Within HSE06, rhombohedral Ga3Al2P4As (R3m) is found to have a calculated direct gap E_g,dir of 2.377 eV. Within HSE06, cubic Au2Pb (Fm-3m) is found to have an average volume per atom of 24.6 Å^3/atom. In the lab, Au2Pb (Fd-3m) shows a volume of 20.75 Å³/atom (diffraction). Within HSE06+D3(BJ), rhombohedral CuSbSeTe (R-3m) is found to have a calculated direct gap E_g,dir of 0.961 eV. tetragonal TiAu2 (I4/mmm) (+2.4% shear deformation between [100] and [001]) was studied in MACE-MPA-0 (machine-learned potential), where its ΔE vs. the undeformed cell equals 2.235 meV atom⁻¹ and its shear stress component equals 1.734 GPa.